Pb3S2Se (space group I4/mmm), +0.5% biaxial strain in the (001) plane by HSE06@PBE -> calculated band gap 0.6 eV
B2 TiAu (space group Pm-3m) by MACE-MPA-0 (machine-learned potential) -> elastic constant C11 123.0 GPa, elastic constant C12 124.0 GPa, elastic constant C44 70.73 GPa
trigonal Mo<sub>2</sub>S<sub>3</sub>Se (space group P3m1) by DFT-PBEsol -> calculated band gap 0.0 eV; vs observed: Mo2S3Se (alloy, P63/mmc): optical gap 1.79 eV (1 layer, photoluminescence)
tetragonal NbHfSr<sub>2</sub>O<sub>6</sub> (space group I4/m) by MACE-MPA-0 (machine-learned potential) (remark: without LO-TO splitting) -> highest zone-center phonon frequency 695 cm-1